Computed values

| Formula | Space group | System | observed | Method | Remark | Result |
|---|---|---|---|---|---|---|
| ordered Sn0.6Ge0.2Si0.2 | No. 160 | - | - | PBE | - | lattice constant a 4.421 Å; lattice constant c 53.98 Å; density 4.982 g/cm³; mean distance to the nearest neighbour 2.633 Å; shortest distance from Sn to its first shell of neighbours 2.634 Å; longest distance from Sn to its first shell of neighbours 2.888 Å |
| Cd2AlNbS6 | No. 146 | - | - | PBE | - | lattice constant a 6.388 Å; lattice constant c 18.36 Å; density 4.122 g/cm³; mean distance to the nearest neighbour 2.413 Å; shortest distance from Al to its first shell of neighbours 2.399 Å; longest distance from Al to its first shell of neighbours 2.479 Å |
| B2 CoAl | Pm-3m | at 5 GPa | CoAl (CsCl type, Pm-3m) at ambient pressure: a = 2.86 Å; CoAl (B2, Pm-3m) at ambient pressure: density = 6.14 g/cm³ (from lattice parameters) | PBE | - | lattice constant a 2.826 Å; density 6.320 g/cm³; mean distance to the nearest neighbour 2.448 Å; shortest distance from Co to its first shell of neighbours 2.448 Å; longest distance from Co to its first shell of neighbours 2.448 Å; change in volume -2.602 % |
| half-Heusler MnPtSn | No. 216 | at p = 6 GPa | MnPtSn (F-43m) at ambient pressure: a = 6.263 Å (diffraction) | PBEsol | - | lattice constant a 6.027 Å; density 11.19 g/cm³; mean distance to the nearest neighbour 2.610 Å; shortest distance from Pt to its first shell of neighbours 2.610 Å; longest distance from Pt to its first shell of neighbours 2.610 Å; change in volume -4.416 % |
| Ti4WC5 | No. 166 | -1% strain applied along the [0001] axis | - | PBEsol | - | lattice constant a 3.044 Å; lattice constant c 37.00 Å; density 7.304 g/cm³; mean distance to the nearest neighbour 2.141 Å; shortest distance from Ti to its first shell of neighbours 2.133 Å; longest distance from Ti to its first shell of neighbours 2.157 Å |
| HCl | No. 107 | at p = 3 GPa | - | r2SCAN+D3(BJ) | doubtful | lattice constant a 3.549 Å; change in volume -19.82 % |
| ZrTa2C3 | No. 12 | biaxially strained by +2.25% in the (001) plane | - | PBEsol | - | lattice constant a 16.93 Å; lattice constant b 3.262 Å; lattice constant c 5.461 Å; density 11.47 g/cm³; mean distance to the nearest neighbour 2.257 Å; shortest distance from Ta to its first shell of neighbours 2.237 Å |
| Pt2Pd4GeSi2 | No. 38 | +0.8% strain applied along the [001] axis | - | PBE | - | lattice constant a 3.616 Å; lattice constant b 10.98 Å; lattice constant c 6.825 Å; density 11.57 g/cm³; mean distance to the nearest neighbour 2.467 Å; shortest distance from Pt to its first shell of neighbours 2.381 Å |